Calculated properties

1. spinel cadmium orthosilicate: r2SCAN+rVV10 electron band mass 0.30 m0
2. Cu2Ni(1 0 1) surface (Immm, orthorhombic): the study of adsorption in HSE06+D4 (starting from r2SCAN's structures) HSE06+D4 adsorption energy of hydrogen -0.55 eV
3. Ge2Te2Se (Cmc21), (150) surface: r2SCAN+rVV10 work function 5.07 eV
4. ZrZnCaF8 (I-4, tetragonal): hybrid DFT (HSE06) calculated bandgap 8.37 eV
5. LaF3 (P63/mmc): DFT (r2SCAN) cell volume per atom 13.7 Å³/atom [expt.: volume = 13.70 Å³/atom (diffraction)]
6. Sn2PtCa(1 0 5) surface (Immm, orthorhombic): DFT (r2SCAN) work function 3.98 eV
7. TiVCN (P4/nmm): DFT (r2SCAN) density 5.60 g/cm^3, ΔE vs. competing phases 46 meV/atom, cohesive energy E_c 6.67 eV atom⁻¹, D(E_F) 0.49 per eV per atom
8. BeCoB (Pnma, orthorhombic): DFT (r2SCAN) (remark: the magnetic order is undecided) magnetic moment per atom 0.00 Bohr magnetons per atom
9. Fe4TaSc (P-6m2, hexagonal): DFT (r2SCAN) magnetic moment per atom 1.24 Bohr magnetons per atom
10. Li2CO3·H2O (P21/c): HSE06+D3 calculated smallest direct gap 7.50 eV, density 2.04 g/cm^3, ΔE vs. competing phases 28 meV/atom
11. Ni6InTe2 (I4mm): DFT (r2SCAN) (remark: the magnetic order is undecided) maximum magnetic moment on an individual atom 0.26 μ_B, net magnetization 0.00 T, absolute DOS spin polarization at E_F 0.00 %, energy change from FM to the most stable non-FM ordering 0.0 meV per magnetic atom
12. disodium telluride (Na2Te) (P63/mmc, hexagonal): HSE06+D3 magnetic moment per atom 0.00 Bohr magnetons per atom